Simulation summary

PBEsol run on NbAg2AsO6 (P-1) finished: static dielectric constant κ = 14.3
r2SCAN run on KLiPdCl6 (P312) finished: static dielectric constant κ = 5.8
PBEsol run on SnCdNa2Br6 (R3) finished: static dielectric constant κ = 14.0
PBEsol run on SnSc2ZnN4 (I-4) finished: static dielectric constant κ = 12.4
LDA run on Li2H4O2BrI (Pmm2), +1% uniaxial strain along [001] finished: static dielectric constant κ = 11.2
r2SCAN run on K2ZnMgF6 (Fm-3m) finished: static dielectric constant κ = 7.1
PBEsol run on Zn2MgF6 (P-31m), at 8 GPa finished: static dielectric constant κ = 7.0
r2SCAN run on SrSbPO6 (P312), on the lattice of SrSbAsO6 finished: static dielectric constant κ = 10.7
PBEsol run on NbTl2FrS4 (I-42m), +0.8% uniaxial strain along [110] finished: static dielectric constant κ = 15.1
r2SCAN run on WScN3 (Pmc21) finished: static dielectric constant κ = 31.2
r2SCAN run on Al4TeS5 (P1) finished: static dielectric constant κ = 7.8
PBEsol run on Bi3SbO2Te4 (Cm) (remark: doubtful) finished: static dielectric constant κ = 67.9
r2SCAN run on BaB2GeO6 (R-3), -1.5% uniaxial strain along [0001] finished: static dielectric constant κ = 9.8
PBEsol run on Zn3Cd3S5Se (P3m1) (remark: doubtful) finished: static dielectric constant κ = 9.8
PBEsol run on AlCs2F5 (P4/mmm) finished: static dielectric constant κ = 5.9
LDA run on Mg2NaKAs2 (P4mm) (remark: doubtful) finished: static dielectric constant κ = 15.1
r2SCAN run on VBiO5 (C2/c), +1.5% biaxial strain in the (001) plane, other dimensions held (remark: doubtful) finished: static dielectric constant κ = 13.2
PBEsol run on La2CaSe4 (Fd-3m), on the lattice of SrLa2Se4 finished: static dielectric constant κ = 14.1
r2SCAN run on CsISO2 (Cm) finished: static dielectric constant κ = 5.8
PBEsol run on HfCaO3 (R-3) finished: static dielectric constant κ = 13.9
PBEsol+D4 run on Cs3SO4F (P-43m) finished: static dielectric constant κ = 7.1
r2SCAN run on AgF2H (P63/mmc) finished: static dielectric constant κ = 10.8
LDA run on Sr2TeBr2 (R-3m) finished: static dielectric constant κ = 7.4
PBEsol run on GaInSc2N4 (C2/m) finished: static dielectric constant κ = 54.3
PBEsol run on Ruddlesden-Popper TiSr2O4 (I4/mmm), +4.5% shear strain between [100] and [001] finished: static dielectric constant κ = 63.6 [experimental value: unstrained TiSr2O4 (I4/mmm): static permittivity 42 (polycrystal, microwave dielectric measurement)]
PBEsol run on ScInAl2N4 (C2/m) finished: static dielectric constant κ = 31.4
PBEsol run on B4AsP3 (Cm) finished: static dielectric constant κ = 9.6
PBEsol run on AuScBa2O4 (P4/mmm) finished: static dielectric constant κ = 21.1
PBEsol run on 10H-ZnS finished: static dielectric constant κ = 9.0 [experimental value: ZnS (F-43m): static permittivity 8.9 (300 K, oscillator fit to infrared reflectivity)]
r2SCAN run on Zn3BeS4 (R3m) finished: static dielectric constant κ = 8.4
PBEsol run on MgSrAsCl (R3m) finished: static dielectric constant κ = 11.7
PBEsol run on Y2GeO5 (Cmc21), +2% biaxial strain in the (001) plane, other dimensions held finished: static dielectric constant κ = 15.2